Computed values

Al3Ir2Mg3Rh [P-62m, #189]; GGA-PBEsol; bulk modulus 133 GPa
CeCuGe [P63/mmc, #194], (0001) biaxial strain, ε = +1.6%; HSE; density of states within about 0.2 eV of the Fermi level 0.119 states/eV per atom; spin polarisation near the Fermi level 41.11 %; largest spin moment on one atom 1.002 μB; energy relative to the unstrained cell 6.333 meV/atom; mean in-plane stress, positive in tension 2.837 GPa; vs measured: unstrained CeCuGe (P63/mmc): ordered moment = 1.11 μB (for Ce, 1.5 K, neutron powder diffraction)
Ge2NbTi2Zr [P4mm, #99]; PET-OMat-S (machine-learned potential); formation energy -0.63 eV/atom
BaFScSe2 [P4/mmm, #123]; r²SCAN; hole mass (harmonic mean over directions) 0.424 m_e
GePTa [P4/nmm, #129]; GGA-PBEsol; lowest optical phonon at the zone centre (negative if imaginary) 90.88 cm⁻¹
AgAuBa2Se2Te4Y2 [Amm2, #38]; vdW-DF3-opt1; volume 29.1 Å³/atom
BeCdSb4Sn2 [I-42m, #121]; r²SCAN; volume 31.3 Å³/atom
As2Cu6O6SSe [R3, #146]; r²SCAN (remark: without LO-TO splitting); highest zone-center phonon frequency 1065 cm-1
VPd2Au [P4/mmm]; HSE; lowest optical phonon at the zone centre (negative if imaginary) 73.18 cm⁻¹
GePtO4 [P2/m]; AM05; calculated smallest direct gap 1.013 eV
As3GaIn3Sb [Pm, #6], uniaxial strain ε = -0.75% along [001]; r²SCAN; volume 28.6 Å³/atom
hafnium monosulfide [P63/mmc, #194]; PET-OMat-S (machine-learned potential); lowest optical phonon at the zone centre (negative if imaginary) 112.6 cm⁻¹